B19 TiAu martensite, uniaxial [010] strain of +0.75%; EAM (force field); average volume per atom: 18.0 Å³/atom [experiment: unstrained TiAu (Pm-3m): volume = 17.23 Å³/atom (diffraction)]
Li2Au2SeS in C2/m, +1% biaxial strain in the (010) plane; r²SCAN; average volume per atom: 23.6 Å³/atom
Ca3Fe2O5Br2 in #139; r²SCAN; average volume per atom: 16.0 Å³/atom
VAu2Ag6 in C2/m; MACE-MPA-0 (machine-learned potential) (remark: not the ground state); average volume per atom: 17.7 Å³/atom
In3As2Sb in #71; MACE-MPA-0 (machine-learned potential); average volume per atom: 25.2 Å³/atom
ZrSe3 in #63, under 4.5 GPa; rev-vdW-DF2; average volume per atom: 21.6 Å³/atom [experiment: ZrSe3 (P21/m) at ambient pressure: volume = 23.74 Å³/atom (diffraction)]
TlInB2O6 in #148; LDA; average volume per atom: 10.8 Å³/atom
HgCd4SeTe4 in #8, under 4.5 GPa; PET-MAD-S 1.6 (machine-learned potential); average volume per atom: 31.0 Å³/atom